HSE12s run on tetragonal MoIr3Al2 in P4/mmm, no. 123 finished: cell volume per atom = 13.6 Å³ per atom
PET-OMAD-S (machine-learned potential) run on trigonal ordered In0.5Ga0.5Sb in P3m1, no. 156 finished: cell volume per atom = 31.5 Å³ per atom
SOGGA run on δ-WN in P-6m2 finished: cell volume per atom = 10.0 Å³ per atom [observed: volume = 10.23 Å³/atom (diffraction)]
SCAN run on ScInAl2N4 in R-3m, at 7.5 GPa finished: cell volume per atom = 9.8 Å³ per atom
HSE03 run on tetragonal Mn2PtGe in P4/mmm, no. 123 finished: cell volume per atom = 15.7 Å³ per atom
GGA-PBEsol run on rhombohedral InGeTe2 in R-3m, no. 166, -1.5% biaxial strain in the (0001) plane finished: cell volume per atom = 27.1 Å³ per atom
r2SCAN+rVV10 run on K3Cd2Cl7 in I4/mmm finished: cell volume per atom = 28.3 Å³ per atom
r2SCAN+SOC run on monoclinic Sr2CdIn3 in Cm, no. 8 finished: cell volume per atom = 29.5 Å³ per atom
r2SCAN+D3(BJ) run on trigonal zinc telluride in P-3m1, no. 164 finished: cell volume per atom = 28.1 Å³ per atom [observed: ZnTe (F-43m): volume = 28.08 Å³/atom (diffraction)]
EAM (force field) run on orthorhombic TiMo2 in Cmmm, no. 65 finished: cell volume per atom = 16.1 Å³ per atom
MACE-MPA-0 (machine-learned potential) run on tetragonal Cu2CdSnTe4 in I-42m, no. 121, +1.6% uniaxial strain along [001] finished: cell volume per atom = 31.4 Å³ per atom
HSE run on monoclinic Cd4SnSiO8 in P2/m, no. 10 finished: cell volume per atom = 11.8 Å³ per atom
r²SCAN run on orthorhombic AlBNSb in Pmm2, no. 25 finished: cell volume per atom = 14.5 Å³ per atom
GGA-PBEsol run on rhombohedral LaIrH6 in R-3m, no. 166, -1.2% biaxial strain in the (11-20) plane finished: cell volume per atom = 8.8 Å³ per atom
B1WC run on cubic CsKRbIrH6 in F-43m, no. 216 finished: cell volume per atom = 16.2 Å³ per atom
GGA-PBEsol run on rhombohedral CdZn2In2O6 in R3m, no. 160, -1.5% biaxial strain in the (11-20) plane finished: cell volume per atom = 13.2 Å³ per atom
PBEsol+D3 run on tetragonal CaBeSi2As4 in I-4, no. 82 finished: cell volume per atom = 22.3 Å³ per atom
r²SCAN run on Zr4Ag3AuZn4 in Imm2 finished: cell volume per atom = 17.7 Å³ per atom
PET-MAD-S 1.6 (machine-learned potential) run on orthorhombic Ag4Si in Cmmm, no. 65 finished: cell volume per atom = 17.9 Å³ per atom
r²SCAN run on Zr4RuCu in Cmmm finished: cell volume per atom = 19.2 Å³ per atom
r²SCAN run on rhombohedral In5Ga2Sb3As4 in R3m, no. 160, -2.4% uniaxial strain along [0001] finished: cell volume per atom = 29.2 Å³ per atom
LDA run on NbAs in I41md, +1% biaxial strain in the (110) plane finished: cell volume per atom = 17.1 Å³ per atom [observed: unstrained NbAs (I41md): volume = 17.39 Å³/atom (diffraction)]
HSE run on tetragonal NiAgIn4 in P4/mmm, no. 123 finished: cell volume per atom = 21.8 Å³ per atom
GGA-PBEsol run on monoclinic La4YSi2O12 in Cm, no. 8 finished: cell volume per atom = 13.7 Å³ per atom
GGA-PBEsol run on monoclinic In2BiSbSe4 in P2/m, no. 10, -0.8% biaxial strain in the (001) plane finished: cell volume per atom = 26.5 Å³ per atom
LDA run on rhombohedral Sr2BiI in R-3m, no. 166 finished: cell volume per atom = 37.5 Å³ per atom
PET-MAD-S 1.6+D3(BJ) (machine-learned potential) run on AlBAs2 in R3m finished: cell volume per atom = 18.0 Å³ per atom
r²SCAN run on tetragonal Ta3ZrW2 in P4/mmm, no. 123, +1% uniaxial strain along [001] finished: cell volume per atom = 18.1 Å³ per atom
LDA run on rhombohedral TiVC2 in R-3m, no. 166 finished: cell volume per atom = 9.1 Å³ per atom
r2SCAN0 run on tetragonal Sr2CaGaN3 in P4/mmm, no. 123 finished: cell volume per atom = 18.4 Å³ per atom
LDA run on CsCdTlCl6 in P312 finished: cell volume per atom = 32.2 Å³ per atom
GGA-PBEsol run on tetragonal Na2SrSbH in P4/mmm, no. 123 finished: cell volume per atom = 23.3 Å³ per atom